Calculated properties

HfTi3O8 (Cmmm), +0.75% uniaxial strain along [010] by DFT-PBE -> mean atomic volume 11.2 Å³ per atom
Pd3AgCuIn (P-6m2), at 2.5 GPa by SevenNet-0 (machine-learned potential) -> mean atomic volume 15.9 Å³ per atom
BiSb3Se3Te3 (R3m, No. 160), under uniaxial strain of +0.8% in the [100] direction by PET-MAD-S 1.6+D3(BJ) (machine-learned potential) -> energy difference ΔE with respect to the unstrained lattice 0.299 meV/atom, axial stress under uniaxial loading (tensile positive) 0.386 GPa
NiSi (Pmmn) by DFT-r2SCAN -> bulk modulus B 185 GPa [experiment: bulk modulus = 162 GPa (powder, 300 K, diamond anvil cell XRD to 44 GPa)]
WTiO4 (Cmmm, No. 65), under uniaxial strain of -3% in the [100] direction by DFT-PBE -> mean atomic volume 10.9 Å³ per atom
AuCuSn2 (P-3m1, No. 164), under uniaxial strain of +1.2% in the [0001] direction by PET-OMat-S (machine-learned potential) -> mean atomic volume 21.7 Å³ per atom
LaNdCrO4 (I4mm, No. 107) by DFT-PBEsol -> computed energy band gap 0.17 eV
TiSiO4 (Cmmm) by DFT-HSE06 -> computed energy band gap 2.70 eV
Ga3PAs2 (Imm2, No. 44) by DFT-PBEsol -> computed lowest direct band-gap energy E_dir 0.844 eV
AuAg (Pm-3m, No. 221) by DFT-r2SCAN (remark: doubtful: it includes the strain energy of another functional's geometry) -> relative energy E_rel vs. the CuPt-type polymorph 29.01 meV/atom
CsCl-type AgCd by DFT-PBE -> DOS within ~0.2 eV of EF 0.247 states/eV per atom, mean magnitude of the group velocity on the Fermi surface 15.63 10⁵ m/s
CsAuSe (Cmcm, No. 63), under uniaxial strain of +3.6% in the [100] direction by PBE+SOC -> computed energy band gap 1.67 eV
SrCu2Ga (R-3m, No. 166), under uniaxial strain of -1% in the [0001] direction by DFT-r2SCAN -> average lateral strain 0.066 %
GdYBi2 (R-3m, No. 166) by DFT-PBE -> computed energy band gap 0.00 eV
Li4TiO4 (lithium orthotitanate) (Cmcm, No. 63), under uniaxial strain of +1% in the [001] direction by PET-OMat-S+D3(BJ) (machine-learned potential) -> mean atomic volume 9.8 Å³ per atom
YSc2AlN4 (I4/mmm, No. 139), under uniaxial strain of +2% in the [100] direction by DFT-PBEsol (remark: doubtful: the gap is so narrow that the bands may be inverted) -> hole effective mass mh* harmonically averaged over directions 0.380 m_e
InS (indium monosulfide), freestanding sheet, uniaxially strained in-plane by -0.75%, normal to a shortest lattice vector by HSE06@PBE -> ionization potential 6.87 eV
Ru2PtNiSi4 (Pm, No. 6) by DFT-r2SCAN -> DOS within ~0.2 eV of EF 0.170 states/eV per atom
NiCu2Ti (F-43m, No. 216) by DFT-PBE -> volumetric mass density 7.616 g/cm^3, mean NN distance 2.548 Å, lattice constant a 5.885 Å, ⟨dNN⟩ (Ni site, 8-fold coordination) 2.548 Å
TaSSe (P-6m2, No. 187) by DFT-r2SCAN (remark: doubtful: it includes the strain energy of another functional's geometry) -> energy relative to the P63mc ordering 4.290 meV/atom
In2Ga5As7 (P1, No. 1) by DFT-r2SCAN -> electron effective mass m* 0.03 m_e
AlB2N3 (Fmm2, No. 42) by rVV10 -> mean atomic volume 10.5 Å³ per atom
TiSnF8, sheet, -2% biaxial strain in its plane by optB86b-vdW -> computed energy band gap 3.93 eV
InGaSe2 (R3m, No. 160), +2% isotropic strain within the (0001) plane by DFT (LDA) (remark: without LO-TO splitting) -> highest optical phonon frequency at Γ 263 1/cm
Fe2TiO4 (Fd-3m) by PET-OMat-S (machine-learned potential) -> bulk modulus B 153 GPa [experiment: bulk modulus = 147 GPa (spinel)]
Zn2SSe (Cm, No. 8) by DFT-PBEsol -> formation energy -0.73 eV atom⁻¹
löllingite-type ruthenium diarsenide by DFT-PBE -> lowest optical-branch frequency at the BZ center (negative for an imaginary mode) 124.8 1/cm
half-Heusler NiMnSb (F-43m, No. 216), under uniaxial strain of +2.4% in the [001] direction by DFT-PBE -> mean atomic volume 17.3 Å³ per atom [experiment: unstrained NiMnSb (F-43m): volume = 17.23 Å³/atom (diffraction)]
Zn5S2Se2Te (I-4m2) by PET-OMat-S (machine-learned potential) (remark: without LO-TO splitting) -> highest optical phonon frequency at Γ 289 1/cm
Cd5S4Te (R3m, No. 160), under uniaxial strain of +0.75% in the [0001] direction by DFT-PBEsol -> average lateral strain -0.232 %
ScInC3N6 (R3c, No. 161) by MACE-MPA-0 (machine-learned potential) -> stiffness matrix element C44 25.04 GPa, νH 0.334, vL (polycrystal) 6.183 km s⁻¹, S-wave velocity of the polycrystalline material 3.087 km s⁻¹, Debye characteristic temperature from elastic data 425.6 K
fluorite-type scandium dihydride (Fm-3m, No. 225) by SevenNet-l3i5 (machine-learned potential) -> lowest optical-branch frequency at the BZ center (negative for an imaginary mode) 1272 1/cm